| Formula | Space group | Case | experiment | Method | Result |
|---|---|---|---|---|---|
| SnBrF | Pnma | - | - | r2SCAN+rVV10 | volume per atom 24.2 Å^3/atom |
| RbGaSbH | P3m1 | - | - | HSE06 hybrid DFT | calculated minimum direct band gap 1.35 eV; mass density 4.33 g/cm^3 |
| Y2Pt3Ga | R-3m | - | - | DFT (PBEsol) | smallest principal value of the phonon-limited resistivity tensor at 300 K 9.93 μΩ-cm; resistivity anisotropy ρ_max/ρ_min 3.28; ρ_ph(77 K) from Ziman's resistivity formula 3.47 μΩ-cm; temperature coefficient of resistivity (TCR) due to electron-phonon scattering at 300 K 0.35 % per K; electron momentum relaxation time at 300 K (Drude model) 10.7 fs; unscreened plasma energy ħω_p calculated with the PBEsol functional 4.98 eV |
| BaB2C5 | C2 | - | - | PBEsol, at 300 K with vibrations | finite-temperature volume V at 300 K (DFT-PBEsol, vibrations included) 13.26 Å^3/atom |
| RbTlC4O4 | C2/m | - | - | r2SCAN meta-GGA | E_form -0.83 eV per atom |
| Ra5Cu2As2F6 | R-3m | - | - | DFT (PBEsol) | E_form -2.50 eV per atom |
| EuGe2-type BaSi2 | - | - | - | r2SCAN+rVV10, from the optical spectrum | free-carrier plasma frequency ω_p 3.58 eV |
| Cs2TlBiF6 | I4/m | - | - | the Bethe-Salpeter equation (on r2SCAN's bands) | BSE binding energy of the lowest singlet exciton 0.615 eV; first bright exciton energy above S_1 0.000 meV; first bright exciton's total oscillator strength 1.66 per nm³; f_osc (first bright exciton, optimal polarization) 5.0 per nm³; singlet–triplet energy gap ΔE_ST 504.6 meV |
| LiGe2As3 | Cc | - | - | r2SCAN meta-GGA | volume per atom 22.9 Å^3/atom |
| xenotime YPO4 | I41/amd | - | highest zone-centre phonon = 1058 cm⁻¹ (Raman) | r2SCAN meta-GGA | dω/dP of the highest-frequency Γ-point mode 5.28 cm⁻¹ per GPa; mode Grüneisen parameter of the highest-frequency zone-center phonon 0.72; pressure slope dν/dP of the highest-wavenumber Raman band 5.52 cm⁻¹ per GPa; smallest zone-centre mode Grüneisen parameter γ_i (ω > 50 cm⁻¹) -5.22; bulk modulus K under hydrostatic loading 145 GPa; frequency of the highest optical mode at q = 0 neglecting LO–TO splitting 1057 cm^-1 |
| KCu3S2 | C2/m | - | - | r2SCAN meta-GGA | static dielectric constant κ 10.7 |
| LiZnN | F-43m | - | band gap = 1.98 eV (photoacoustic spectroscopy) | HSE06 hybrid DFT | calculated minimum direct band gap 1.90 eV |
| YHfNbH3 | P4/nmm | - | - | r2SCAN meta-GGA | E_form -0.49 eV per atom |
| Sn2O3F2 | C2/m | - | - | r2SCAN meta-GGA | mass density 5.67 g/cm^3; ΔE vs. competing phases 109 meV atom⁻¹; cohesive energy 4.43 eV per atom |
| WO3 | Ima2 | - | WO3 (P21/c): density = 7.16 g/cm³ (crystalline, approximate) | r2SCAN+U | mass density 7.10 g/cm^3; ΔE vs. competing phases 17 meV atom⁻¹ |
| LiMgPdSn | F-43m | - | volume = 16.54 Å³/atom (diffraction) | r2SCAN meta-GGA | volume per atom 16.9 Å^3/atom |
| HgPb5Bi2 | I4/mmm | - | - | r2SCAN meta-GGA | E_form 0.03 eV per atom |
| K2MoSe4 | Pnma | - | - | r2SCAN+rVV10 | calculated minimum direct band gap 1.28 eV |
| 4H-PbI2 | - | - | - | PBEsol, with HSE06's band energies | relative contribution of acoustic phonons to the electron resistivity 0.0 %; in-plane electron mobility (ab plane) 46 cm2/V·s |
| BaC6 | P6/mmm | - | - | DFT (PBEsol) | volume per atom 12.1 Å^3/atom |
| CaHI | P4/nmm | - | - | r2SCAN+rVV10, without spin-orbit coupling, averaged at 300 K | average hole effective mass 0.74 m_e |
| Cs2CuCl7 | I4/mmm | - | - | the Wannier-Mott model (on r2SCAN's masses and permittivity) | exciton binding energy E_b (Wannier–Mott model) 0.197 eV; effective Bohr radius of the Mott-Wannier exciton 7.1 Å |
| Tl2TiS3 | Cmcm | - | - | r2SCAN+rVV10 | calculated Kane energy parameter of the lowest vertical band-to-band transition 0.00 eV; calculated blueshift of the optical absorption onset from the electronic band gap 0.46 eV |
| RbNbO2 | P63/mmc | - | - | r2SCAN+rVV10 | mass density 6.49 g/cm^3; ΔE vs. competing phases 88 meV atom⁻¹; cohesive energy 5.57 eV per atom |
| V2CAs | P63/mmc | - | - | r2SCAN meta-GGA | volume per atom 11.8 Å^3/atom |
| ScNbP2 | P6_3/mmc | - | - | r2SCAN meta-GGA | mass density 4.83 g/cm^3; ΔE vs. competing phases 99 meV atom⁻¹; cohesive energy 5.61 eV per atom; DOS at the Fermi level 0.10 per eV per atom |
| Sc3Ga3Al2O12 | Ia-3d | - | - | DFT (PBEsol) | E_form -2.83 eV per atom |
| Lu2ScPd3As3 | Amm2 | - | - | a learned potential, quasi-harmonic to first order, on a structure that the potential relaxed and DFT didn't | α_L (directional avg., 300 K, ML potential) 12.6 ×10⁻⁶ K⁻¹; mean linear thermal expansion coefficient from 300 to 1000 K predicted by a machine-learning potential 13.0 ×10⁻⁶ K⁻¹; thermodynamic Grüneisen parameter at 300 K computed with a machine-learned interatomic potential 2.15; thermal pressure coefficient αK_T at 300 K (MLIP) 4.80 MPa/K; axial thermal expansivity along a at T = 300 K using a machine-learned force field 9.0 ×10⁻⁶ K⁻¹; linear thermal expansion coefficient along the b axis at 300 K from a machine-learned potential 12.8 ×10⁻⁶ K⁻¹ |
| inverse perovskite Ti3InC | - | - | - | DFT (PBEsol) | resistivity anisotropy ρ_max/ρ_min 1.00; smallest principal value of the phonon-limited resistivity tensor at 300 K 39.90 μΩ-cm; resistivity of a square wire of width 8 nm at 300 K 61.6 μΩ-cm; electron momentum relaxation time at 300 K (Drude model) 15.3 fs; unscreened plasma energy ħω_p calculated with the PBEsol functional 2.83 eV; ρ_ph(77 K) from Ziman's resistivity formula 4.82 μΩ-cm |
| CsI | Fm-3m | temperature: 300 | - | PET-OMAD, anharmonic (SCPH), static frequency at 300 K (on a structure that the potential relaxed and DFT didn't) | lowest static optical phonon frequency at Γ (SCPH, ML potential, 300 K) 52 cm^-1 |
| Tl2Po2O5 | I-4m2 | - | - | r2SCAN meta-GGA | ε_∞ 6.61 |
| RbBiCl2F2 | P2_1/m | - | - | r2SCAN+rVV10 | calculated bandgap 4.37 eV |